Simulation summary

When Al5P2As3 (space group R3m) is calculated with LDA, the volume is 21.4 Å³/atom.
When AuGaBr4 (space group C2/m) (under 3 GPa pressure) is calculated with PBE+D3, the volume is 25.7 Å³/atom.
We ran PBEsol on Bi2InN3 (space group Immm) and found that its volume is 15.3 Å³/atom.
We ran PBEsol on rock-salt tin antimonide (space group Fm-3m) (uniaxial [001] strain of +0.5%) and found that its volume is 28.3 Å³/atom. In experiments on unstrained SnSb (Fm-3m), the volume is 28.79 Å³/atom (diffraction).
When Co4NiSi10 (space group R-3m) (-1.5% (10-10) biaxial strain) is calculated with PBE, the volume is 12.7 Å³/atom.
We ran PBE+rVV10L on Cd2TeSe (space group P4mm) and found that its volume is 27.6 Å³/atom.
We ran rev-vdW-DF2 on InSn (space group Cmme) (under 1 GPa pressure) and found that its volume is 27.9 Å³/atom.
When magnesium fluoride (MgF2) (space group Imma) (starting space group Imma) is calculated with PET-MAD-S 1.6 (machine-learned potential), the volume is 18.0 Å³/atom. Experimentally, MgF2 (P42/mnm) has a volume of 10.73 Å³/atom (diffraction).
When SnMgSTe (space group Pmn2_1) is calculated with rev-vdW-DF2, the volume is 26.9 Å³/atom.
We ran PBEsol on Ti6FeTeS (space group P-6) and found that its volume is 15.3 Å³/atom.
We ran PW91 on Ni2Cu5 (space group C2/m) (-3% (001) biaxial strain) and found that its volume is 11.2 Å³/atom.
When MnFe2CoNi8 (space group Pmm2) (-0.8% (010) biaxial strain) is calculated with PBE, the volume is 11.1 Å³/atom.
We ran PET-MAD-S 1.6+D3(BJ) (machine-learned potential) on La2SSe2 (space group P-6m2) (+1.2% (10-10) biaxial strain) and found that its volume is 34.6 Å³/atom.
When Fe5CoNi2B8 (space group Pm) (uniaxial [100] strain of +2%) is calculated with rSCAN (remark: doubtful), the volume is 8.1 Å³/atom.
We ran PET-MAD-S 1.6 (machine-learned potential) on Ge2N2O (space group Cmc2_1) (+0.5% (001) biaxial strain) and found that its volume is 13.9 Å³/atom. Measurements on unstrained Ge2N2O (Cmc21) find a volume of 13.68 Å³/atom (diffraction).
When manganese diselenide (MnSe2) (space group Pa-3) is calculated with SevenNet-l3i5 (machine-learned potential), the volume is 19.5 Å³/atom.
We ran MACE-MPA-0 (machine-learned potential) on TiNbO4 (space group Cmmm) and found that its volume is 11.5 Å³/atom.
We ran SevenNet-0 (machine-learned potential) on AlVS4 (space group Cmmm) and found that its volume is 18.8 Å³/atom.
When CaEuHg (space group Pnma) is calculated with PBE+U, the volume is 34.4 Å³/atom.
When Pt2ReGa (space group Fm-3m) is calculated with WC, the volume is 15.1 Å³/atom.
We ran CHGNet 0.3.0 (machine-learned potential) on FeSbO4 (space group F222) and found that its volume is 13.0 Å³/atom.
We ran LDA on 3C-SiC (space group F-43m) (+1% biaxial strain in the (111) plane) and found that its volume is 10.3 Å³/atom. As measured, unstrained SiC (F-43m) has a volume of 10.35 Å³/atom (diffraction).
We ran rigid-ion Morse (force field) on silicon dioxide (SiO2) (space group C2) and found that its volume is 17.9 Å³/atom. When SiO2 (P3221) is measured, the volume is 12.54 Å³/atom (diffraction).
When IrRh (space group Pmm2) is calculated with PET-OMat-S (machine-learned potential), the volume is 14.3 Å³/atom.
When MoWN2 (space group P-6m2) (+1.6% (10-10) biaxial strain) is calculated with PET-MAD-S 1.6 (machine-learned potential), the volume is 10.3 Å³/atom.
When lanthanum gallate (LaGaO3) (space group Imma) (uniaxial [001] strain of -1.5%) is calculated with PBE+D3, the volume is 12.0 Å³/atom. In the lab, unstrained LaGaO3 (Pnma) shows a volume of 11.74 Å³/atom (diffraction).
We ran LDA on cubic indium(III) nitride and found that its volume is 15.0 Å³/atom. In experiments on InN (P63mc), the volume is 15.39 Å³/atom (diffraction).
When TiBiAl2O6 (space group R32) is calculated with MACE-MPA-0 (machine-learned potential), the volume is 10.4 Å³/atom.
When aluminium niobate (AlNbO4) (space group P-4m2) is calculated with PBE, the volume is 10.1 Å³/atom.
We ran SevenNet-l3i5 (machine-learned potential) on Ti2NbN3 (space group Immm) and found that its volume is 10.1 Å³/atom.
When RbLiSO (space group P3m1) is calculated with SevenNet-0 (machine-learned potential), the volume is 24.6 Å³/atom.
We ran PBE+D3 on beta-gallium(II) sulfide (+3% (0001) biaxial strain) and found that its volume is 23.1 Å³/atom. Experiment gives unstrained GaS (P63/mmc) a volume of 21.57 Å³/atom (diffraction).